First-principles data

compound; symmetry; case; method; remark; total magnetic moment per atom [μB/atom]; experiment
Ti2Cr2AlN3; P63mc; -3% biaxial strain in the (0001) plane; GGA-PBE; doubtful: a reported test of magnetic order or of stability may not show what is said of it; 0.46; -
rhombohedral Bi2FeAlO6; No. 146; uniaxial [0001] strain of +3%, laterally clamped; GGA-PBE; -; 0.50; -
TiMoCo4; F-43m; -; LDA (VWN); -; 0.00; -
trigonal Cu2ZnSnO4; No. 164; under biaxial strain of +1.5% in the (0001) plane; AM05; -; 0.00; -
CoAg3; Pmm2; -; GGA-PBEsol; -; 0.42; -
tetragonal VWO5; No. 107; -; GGA-PBE; doubtful; 0.03; -
orthorhombic TiCoPt2Al2; No. 38; -; r²SCAN; -; 0.17; -
tetragonal CaMn2Ge2; No. 139; -; GGA-PBE; -; 0.89; -
β-TiBr3; No. 193; under biaxial strain of +2.4% in the (0001) plane; LDA; -; 0.04; -
rhombohedral MgCr4S8; No. 160; -; HSE; -; 0.77; -
trigonal CoNiIn; No. 156; -; GGA-PBEsol; -; 0.37; -
rhombohedral Li3MgNi4O8; No. 166; -; r²SCAN; -; 0.31; -
orthorhombic FeCoNi; No. 44; -0.5% axial strain in the [010] direction; GGA-PBEsol; -; 1.59; unstrained Fe0.333Co0.333Ni0.333 (alloy, Fm-3m): saturation moment per atom = 1.702 μB (5 K, SQUID magnetometry)
Cu2CdHfO4; P-3m1; -; vdW-DF; -; 0.04; -
trigonal MnCuAsBr; No. 156; under an applied pressure of 4 GPa; GGA-PBEsol; -; 0.93; -
orthorhombic Co2PdNi; No. 65; -; PW91; -; 1.13; -